DFT results

With HSE06, we obtain for a neutral Cu interstitial in Cd2HgSe3 in Cm (30-atom cell) a theoretical widest gap near the Fermi level of 0.703 eV and a theoretical gap between filled and empty levels of 0.000 eV.
Calculations on a (100)-oriented surface of Cu2O in Cmcm (thickness t = 3.7 Å) with HSE06 yield a surface energy of 0.56 J/m².
Calculations on In incorporated on the Ti sublattice in hexagonal TiB2 (site fraction 1/8) with HSE06 yield a substitution energy of 7.24 eV.
With LDA, we obtain for a neutral Y antisite on the Al site in YPd2Al in P6_3/mmc (32 atoms per supercell) a density of states within about 0.4 eV of the Fermi level of 0.539 states/eV per atom.
With r²SCAN, we obtain for In incorporated on the Zn sublattice in Hf3ZnO in Cmcm (site fraction 1/6) a density of states within about 0.4 eV of the Fermi level of 0.516 states/eV per atom.
Calculations on Ag2GaAl6 in C2/m with r²SCAN yield a formation energy of 0.06 eV per atom.
With r²SCAN, we obtain for CrTi2NbN4 in P2/m a density of states within about 0.4 eV of the Fermi level of 0.470 states/eV per atom, a spin polarisation near the Fermi level of 13.04 % and a largest spin moment on one atom of 2.529 μB.
With r²SCAN+SOC, we obtain for Ti6CSb in R-3 a density of states within about 0.4 eV of the Fermi level of 0.723 states/eV per atom.
With PBEsol, we obtain for a neutral Sb interstitial in SnSb11 in P3m1 (48 atoms per supercell) a density of states within about 0.4 eV of the Fermi level of 0.389 states/eV per atom.
With r²SCAN+SOC, we obtain for HfAuAg in P4/mmm a density of states within about 0.2 eV of the Fermi level of 0.458 states/eV per atom.
With HSE06, we obtain for Na incorporated on the Ge sublattice in Hf3Ge2 in P4/mbm (site fraction 1/12) a density of states within about 0.4 eV of the Fermi level of 0.522 states/eV per atom.
Calculations on BaFe2Se4 in I4/m with r²SCAN-L (remark: not the ground state; doubtful) yield a theoretical band gap of 0.00 eV.
With HSE06, we obtain for TaTiMoPt in I4/mmm a theoretical band gap of 0.00 eV.
Calculations on a (100)-oriented surface of La2GeS5 in Pbam (thickness t = 3.9 Å) with optB88-vdW yield an ionization potential of 6.07 eV.
With PBEsol, we obtain for a neutral Si antisite on the Fe site in Ca3Fe3Si2SbO14 in P321 (46 atoms per supercell) (remark: not the ground state) a net spin moment of the cell of 24 μB and a largest spin moment on one atom of 3.678 μB.
Calculations on a neutral Ti vacancy (site 2 of 5) in ordered Hf0.5Ti3.5CN in Pmm2 (36 atoms per supercell) with rMS-RPBEl yield a density of states within about 0.4 eV of the Fermi level of 0.628 states/eV per atom.
With r²SCAN, we obtain for Sc2GeSe in P4/mmm a density of states within about 0.4 eV of the Fermi level of 0.247 states/eV per atom, a shear modulus (Hill average) of 49.92 GPa, a Young's modulus (Hill average) of 125.3 GPa, an elastic constant C11 of 135.7 GPa, an elastic constant C12 of 86.55 GPa and an elastic constant C13 of 29.31 GPa.
With PBEsol, we obtain for the (001) surface of Ca2SiO4 in C2/c (8.9 Å film) an ionization potential of 6.54 eV.
With r²SCAN, we obtain for a neutral H interstitial in CuAlF6 in R-3 (32-atom cell, from the pure elements) a formation energy of -1.58 eV.
Calculations on a (10-10)-oriented surface of CaCuAs in P-62m (thickness t = 17.5 Å) with PBEsol yield a surface energy of 1.04 J/m².
Calculations on Ge substituting for Ga (site 1 of 3) in Ga3Al4N7 in Cm (1 in 6) with r²SCAN+rVV10 yield a substitution energy of 2.79 eV.
With PBEsol, we obtain for the (010) surface of TiTe in Pnma (11.0 Å film) a surface energy of 1.07 J/m².
With PBEsol, we obtain for a (100)-oriented surface of Rh6CoPt2 in C2/m (thickness t = 21.6 Å) a net magnetic moment of 0.31 μB per atom.
Calculations on Si incorporated on the C sublattice (6-fold site) in Cr3C2 in Cmcm (site fraction 1/12) with MACE-MPA-0 (machine-learned potential) yield a substitution energy of 3.25 eV.
Calculations on Pd incorporated on the Ti sublattice in L12 TiAl3 (site fraction 1/8) with r²SCAN yield a density of states within about 0.4 eV of the Fermi level of 0.438 states/eV per atom.
Calculations on Ga incorporated on the Ti sublattice in Rb2Cu2TiS4 in P4_2/mcm (site fraction 1/4) with PBEsol (remark: doubtful: the moment doesn't fit the electron count, so bands are partly filled on this k-mesh) yield a theoretical widest gap near the Fermi level of 1.671 eV and a theoretical gap between filled and empty levels of 0.000 eV. Measurements on undoped Rb2Cu2TiS4 (P42/mcm) find a band gap of 2.19 eV (optical absorption).
Calculations on ordered Mg0.5Zn2.5Pd in C2/m with HSE06 (remark: doubtful) yield a density of states within about 0.4 eV of the Fermi level of 0.234 states/eV per atom.
Calculations on a neutral Y antisite on the Al site (site 2 of 3) in CaY2Al9 in R-3m (48-atom simulation cell, with respect to the elemental phases) with WC (remark: doubtful: it includes the strain energy of another functional's geometry) yield a formation energy of -0.12 eV.
Calculations on La5Cu2Bi in I4/mcm with PBEsol yield a density of states within about 0.4 eV of the Fermi level of 1.274 states/eV per atom.
With r²SCAN, we obtain for Br incorporated on the O sublattice (next to 1 Cu) in Ca2CuO3 in Immm (site fraction 1/15) a lattice constant a of 3.292 Å, a lattice constant b of 3.858 Å, a lattice constant c of 12.41 Å, a mean distance from the doped site to its nearest neighbour of 2.350 Å and a change in volume per atom of 5.986 %.
Calculations on Ba substituting for La (6-fold site) in La4Ti3O12 in R-3 (1 in 12) with HSE06 (remark: doubtful: a missing or small moment may come from starting with too little spin, or none) yield a theoretical gap between filled and empty levels of 0.000 eV.
With PBEsol, we obtain for In incorporated on the Ir sublattice in TaIrCo6 in P4/mmm (site fraction 1/4) a density of states within about 0.4 eV of the Fermi level of 1.386 states/eV per atom, a spin polarisation near the Fermi level of 1.26 %, a net spin moment of the cell of 9.206 μB and a largest spin moment on one atom of 0.767 μB.